Simulation summary

Formula, Symmetry, Case, Theory, Remark, Result, measured
BaSrZn₆In, "P3̄m1, no. 164", "P3̄m1 ordering, 0% unlike pairs", PET-OMat-S (machine-learned potential), -, volume 23.0 Å³/atom, -
Ge7SiC8, R3m, -, r²SCAN+rVV10, -, volume 12.3 Å³/atom, -
CH₃GeNO, "Pnma, no. 62", -, PET-OMat-S+D3(BJ) (machine-learned potential), -, volume 13.1 Å³/atom, -
Al₂TiO₅, "Pnnm, no. 58", -, SCAN, doubtful: it includes the strain energy of another functional's geometry, energy of formation -3.30 eV/atom, Al2TiO5 (Cmcm): formation enthalpy -2625.5 kJ/mol (298 K)
rock-salt YS, "Fm3̄m, no. 225", -, r²SCAN+SOC, -, density of states within about 0.2 eV of the Fermi level 0.424 states/eV per atom, -
CuAl2-type Cr₂B, -, -1% uniaxial deformation along [001], SevenNet-0 (machine-learned potential), -, volume 9.4 Å³/atom, unstrained Cr2B (I4/mcm): volume 9.67 Å³/atom (diffraction)
Sc₃BiSe₂, "Immm, no. 71", -, r2SCAN, -, density of states within about 0.2 eV of the Fermi level 0.548 states/eV per atom, -
Ga₃BP₂Sb₂, "Cm, no. 8", -, SevenNet-l3i5 (machine-learned potential), -, elastic constant C44 22.78 GPa; Poisson's ratio (Hill average) 0.310; Vickers hardness (empirical estimate) 4.247 GPa; longitudinal speed of sound in a polycrystal 4.542 km/s; transverse speed of sound in a polycrystal 2.384 km/s; elastic Debye temperature 283.1 K, -
Ni₃AgCuIn₃, "Pmm2, no. 25", lattice fixed to that of Ni₃AgCuAl₃, r2SCAN, -, density of states within about 0.2 eV of the Fermi level 0.402 states/eV per atom, -
EuFCl, P4/nmm, "+2% uniaxial strain along [001], other dimensions held", PBEsol+SOC, -, "largest spin moment on one atom 6.642 μB; largest orbital moment on one atom, in size 0.052 μB", -
Sc₄RuCu₂Zn, "R3̄m, no. 166", -, LDA (VWN), -, density of states within about 0.2 eV of the Fermi level 0.720 states/eV per atom, -
CaCo2Si2, I4/mmm, -, HSE06, -, elastic constant C33 169.7 GPa; elastic constant C44 94.09 GPa; Poisson's ratio (Hill average) 0.185; longitudinal speed of sound in a polycrystal 7.137 km/s; transverse speed of sound in a polycrystal 4.437 km/s; elastic Debye temperature 595.1 K, -
Sn2TiSe3Te3, Cm, -, HSE06, doubtful: it includes the strain energy of another functional's geometry, energy of formation -0.46 eV/atom, -
UV₂, "Fd3̄m, no. 227", +3% uniaxial deformation along [001], MACE-MPA-0 (machine-learned potential), -, volume 16.4 Å³/atom, -
ThFe₂Si₂, "I4/mmm, no. 139", -, PET-OMat-S (machine-learned potential), -, lowest optical phonon at the zone centre (negative if imaginary) 128.1 cm⁻¹, -
MgAg2GeSe4, P1, -, HSE06, -, energy relative to the I-4 order 21.57 meV/atom, -